We ran HSE06 on rhombohedral Pb3Hg2Se2Te3 [R3m, No. 160] and found that its computed Eg (direct) is 0.825 eV. When tetragonal Ru4IrPdGe2 [P-4m2, No. 115] is calculated with rev-vdW-DF2 (remark: doubtful: it includes the strain energy of another functional's geometry), the enthalpy of formation is 0.01 eV per atom. We ran PBEsol on hexagonal TiVInC [P6_3mc, No. 186] and found that its average DOS within approximately ±0.2 eV of the Fermi level is 0.603 states/eV per atom, its Hill shear modulus is 95.10 GPa, its Hill-averaged Young's modulus is 233.1 GPa, its C11 is 253.2 GPa, its C12 is 49.06 GPa and its C13 is 103.9 GPa. When rhombohedral Sc6WO12 [R-3, No. 148] (P = 3 GPa) is calculated with PBEsol, the volume per atom is 11.1 Å³/atom. Experiment gives Sc6WO12 (R-3) at ambient pressure a volume of 11.64 Å³/atom (diffraction). We ran r2SCAN on Ag2CoSnS4 [I-4] and found that its maximum local spin moment is 2.350 μ_B. When Hf3CdC2 [P63/mmc] is calculated with r2SCAN, the a-axis length is 3.289 angstrom, the length of lattice vector c is 20.27 angstrom, the calculated density is 11.75 g cm⁻³, the mean nearest-neighbour distance is 2.401 angstrom, the shortest bond length from Hf to its first coordination sphere is 2.225 angstrom and the longest Hf–X distance (X = first-shell neighbor) is 2.352 angstrom. We ran PET-OMAD-S (machine-learned potential) on tetragonal In2AlP2As [I4/mmm, No. 139] (remark: without LO-TO splitting) and found that its highest optical phonon frequency at Γ is 240 cm^-1. When rhombohedral KErO2 [R-3m, No. 166] (ε_[0001] = -0.8%, uniaxial) is calculated with PBEsol, the net spin moment is 0.75 μB per atom. When trigonal K3ErV2O8 is calculated with r2SCAN, the maximum local spin moment is 2.926 μ_B. We ran MACE-MPA-0+D3(BJ) (machine-learned potential) on rhombohedral SrCa2Sc4O9 [R32, No. 155] and found that its compression modulus is 131 GPa. When tetragonal MnCu2Zn [P4/mmm, No. 123] (-0.5% isotropic strain within the (001) plane) is calculated with HSE06, the average DOS within approximately ±0.4 eV of the Fermi level is 0.276 states/eV per atom and the maximum local spin moment is 4.171 μ_B. We ran r2SCAN on hexagonal TaNiGa [P-62m, No. 189] (biaxially strained by +2% in the (0001) plane, cell otherwise fixed) and found that its mean nearest-neighbour distance is 2.503 angstrom, its shortest bond length from Ga to its first coordination sphere is 2.427 angstrom and its longest Ga–X distance (X = first-shell neighbor) is 2.470 angstrom.